DFT results

compound, symmetry, case, functional, result, expt.
NaVO3, C2/m, -, DFT (r2SCAN), volume 15.3 Å³/atom, NaVO3 (Cc): volume = 13.74 Å³/atom (diffraction)
AuRb3O2, #136, -, hybrid DFT (HSE06), calculated band gap 3.39 eV, -
Bi4Zn3Y2, #194, -, DFT (r2SCAN), magnetic moment 0.00 μB/atom, -
Na2O2·2H2O, #12, -, r2SCAN+rVV10, volume 8.9 Å³/atom, -
Mg3Ac2N4, #164, -, DFT (r2SCAN), formation energy -0.87 eV/atom, -
Rb2PdI2Br4, I4/mmm, -, HSEsol, formation energy -1.01 eV/atom, -
Rb2ZrO3 (rubidium zirconate), #12, -, r2SCAN+rVV10, density 5.12 g/cm³; energy above competing phases 74 meV/atom; cohesive energy 5.34 eV/atom, -
LiZnN (lithium zinc nitride), #216, -, QSGW with the vertex, band gap by QSGW with the vertex 2.42 eV; least direct gap by QSGW with the vertex 2.42 eV, band gap = 1.98 eV (photoacoustic spectroscopy)
AuCs3Se2, #167, -, r2SCAN+rVV10, calculated band gap 2.26 eV, -
VCrO5, #9, -, r2SCAN+U, magnetic moment 0.00 μB/atom, -
V3S4, P63/m, no spin, DFT (r2SCAN), formation energy -1.16 eV/atom, -
Pd2ZrSi2, #139, -, DFT (r2SCAN), volume 15.8 Å³/atom, -